DFT results

Crystal; Space group; Case; Theory; Remark; Theoretical minimum vertical gap between the valence and conduction bands [eV]; experimental value
NdN; Fm-3m; -; r2SCAN+rVV10; 4f levels left out; 0.16; -
CoP2; P21/c; -; r2SCAN0; -; 1.18; band gap = 0.34 eV (powder, temperature dependence of resistivity)
Nb2SnO6; C2/c; -; HSE06+D3; -; 2.66; -
SnGa4S7; Pc; -; vdW-DF-cx; -; 2.52; band gap = 3.1 eV
β-GeS2; -; -; DFT (PBE); it relaxed far from the starting structure; 2.26; -
K2B4O7; P-1; -; rev-vdW-DF2; -; 4.83; -
orthorhombic NbAgO3; Pbcm; -; PBE0; -; 4.16; band gap = 2.8 eV (polycrystal, UV-vis absorption)
chalcopyrite AgAlSe2; I-42d; -; r2SCANh; -; 2.41; band gap = 2.5 eV
Bi2WO6; Pca21; on the r2SCAN structure; HLE17; -; 2.30; -
TaCl4; C2/m; -; HSE06 hybrid DFT; -; 2.28; -
δ-CsPbI3; Pnma; on the r2SCAN+rVV10 structure; r2SCAN0; -; 4.14; -
perovskite CoHoO3; -; r2SCAN+U relaxed structure; PBE0; 4f levels left out; 3.98; -
Th2Se5; Pbcn; on the r2SCAN structure; mTASK; -; 1.30; -
HgCs2Cl4; Pnma; -; B3LYP; -; 4.57; -
γ-CuCl; -; structure from r2SCAN relaxation; GLLB-SC; -; 2.54; band gap = 3.4 eV (sphalerite, 4.2 K, direct)
Bi2SrO6; P-31m; -; revTPSS; -; 1.70; -
calcite-type FeBO3; R-3c; -; r2SCAN0; -; 5.19; -
monoclinic LiBO2; -; -; HSE06 hybrid DFT; -; 7.10; optical gap = 7.56 eV (vacuum-UV transmission cutoff)
AuTeI; P21/c; structure from r2SCAN with the rVV10 vdW correction; G₀W₀@HSE06; -; 1.72; optical gap = 0.9 eV (approximate value, spectral reflectance)
InPS4; I-4; -; HSEsol; -; 3.63; band gap = 3.44 eV
Cs2Hg3S4; Ibam; on the r2SCAN+rVV10 structure; G₀W₀@r2SCAN, plus r2SCAN's shift by spin-orbit coupling; -; 3.28; optical gap = 2.8 eV (roughly, at an unstated temperature)
chalcopyrite AlAgTe2; -; structure from r2SCAN with the rVV10 vdW correction; DD-RSH-CAM with spin-orbit coupling; -; 2.28; band gap = 2.27 eV (300 K, room-temperature measurement quoted from Tell et al.)
antimonselite (Sb2Se3); -; structure from r2SCAN with the rVV10 vdW correction; CAM-B3LYP; -; 3.64; smallest direct gap = 1.17 eV (orthorhombic, 298 K)
Ag5SbS4; Cmc21; -; HSE06+D3; -; 1.51; band gap = 1.6 eV (stephanite)